First-principles data

BaSb2AlGaO7 in R3 by hybrid DFT (HSE06) => E_f -2.2 eV/atom
AgIn2Mg9 in P4/mmm, No. 123, neutral antisite Ag on the In sublattice, 48 atoms per supercell, pure elements as reference by DFT (r2SCAN) => E_form 0.2 eV
Ga3MgPt in I4mm, No. 107 by vdW-DF-cx (remark: doubtful: it includes the strain energy of another functional's geometry) => E_f -0.4 eV/atom
TiV7 in R-3m, neutral V vacancy (next to 1 Ti and 13 V), 32-atom cell, Ti-rich by SevenNet-0 (machine-learned potential) => E_form 1.9 eV
PdPtSi2 in P2_1/m, No. 11, substitutional Al impurity at the Si site (site 1 of 2), -2% biaxial strain in the (100) plane (indexed on the ordered cell), 6.25% Al doping by optB88-vdW => density of states within about 0.4 eV of the Fermi energy 0.234 states/eV per atom
HfMg3Zr12 in P4/mmm, No. 123, neutral antisite Hf on the Mg sublattice (site 2 of 2), 32 atoms per supercell, pure elements as reference by hybrid DFT (HSE06) (remark: doubtful: it includes the strain energy of another functional's geometry) => E_form 0.2 eV
Rh3Zn in R-3m, No. 166 by DFT (PBEsol) => density of states within about 0.4 eV of the Fermi energy 1.173 states/eV per atom
BaIrRhSn2(100) in I-4m2, No. 119, 6.7 Å thick layer by hybrid DFT (HSE06) (remark: doubtful: it includes the strain energy of another functional's geometry) => surface formation energy 1.1 J/m²
In7Pd3 in Im-3m, No. 229, substitutional Sn impurity at the In site (4-fold site), substituted fraction x = 1/28 by DFT (r2SCAN) => density of states within about 0.4 eV of the Fermi energy 0.215 states/eV per atom
Ta4W5 in I4/mmm, (101) surface, 6.1 Å film by DFT (PBEsol) => density of states within about 0.2 eV of the Fermi energy 0.917 states/eV per atom
Co2Ga5La(010) in Immm, No. 71, 17.1 Å thick layer by DFT (r2SCAN) => surface formation energy 1.4 J/m²
CGaMo2(11-20) in R3m, No. 160, 9.0 Å thick layer by HSE12 => calculated band gap 0.0 eV [experimental value: bulk CGaMo2 (P63/mmc): band gap = 0 eV (a metal, no gap)]
Al5As2P3(100) in C2, No. 5, 8.8 Å thick layer by HLE17 => E_vac − E_VBM 6.3 eV
CrNi5 in P-62m, No. 189 by DFT (LDA) => density of states within about 0.2 eV of the Fermi energy 1.507 states/eV per atom, largest local magnetic moment (spin contribution) 0.003 μ_B
Ag2SnSTe2 in Cm, Bi substituting for Te, 1 in 12 by DFT (PBEsol) => unit cell dimension a 7.453 angstrom, unit cell dimension b 13.21 angstrom, cell parameter along the c axis 7.091 angstrom, average bond length at the dopant site (4 nearest neighbors) 2.824 angstrom, lattice volume change on a per-atom basis -0.016 %
Ga2Ir2MgSc, slab cut parallel to the (11-20) plane, thickness ≈ 9 Å, In substituted for the outermost Ga by vdW-DF-cx => calculated band gap 0.0 eV
BaGa3Pt in I4mm, No. 107, neutral Pt monovacancy, 25 atoms per supercell, pure elements as reference by DFT (PBEsol) => E_form 2.3 eV
Cu3Au-type InPt3, substitutional Y impurity at the In site, x_Y = 25% by WC => density of states within about 0.4 eV of the Fermi energy 0.670 states/eV per atom
Y5CN4 in R-3m, (11-20) surface, 3.4 Å film by DFT (PBEsol) => density of states within about 0.2 eV of the Fermi energy 0.243 states/eV per atom
As5Ga7Sb2 in Cm, No. 8, neutral antisite As on the Ga sublattice (site 2 of 7), 42 atoms per supercell, pure elements as reference by r2SCAN+rVV10 (remark: doubtful: it includes the strain energy of another functional's geometry) => E_form 2.2 eV
Ca3Pd4Zr in P4/mmm, No. 123 by DFT (r2SCAN) => density of states within about 0.2 eV of the Fermi energy 0.428 states/eV per atom
Cu4Si4Y3 in C2/m, No. 12 by DFT (PBEsol) => unit cell dimension a 7.659 angstrom, unit cell dimension b 13.53 angstrom, cell parameter along the c axis 4.095 angstrom
Ta5W in Cmmm, No. 65, neutral antisite Ta on the W sublattice, supercell size: 24 atoms by DFT (r2SCAN) => average outward displacement of the defect's nearest neighbors 0.037 angstrom, maximum host-atom displacement 0.041 angstrom
I3RhTe6 in R-3c, No. 167, substitutional Ni impurity at the Rh site, substituted fraction x = 1/4 by rev-vdW-DF2 => ΔE_sub 1.4 eV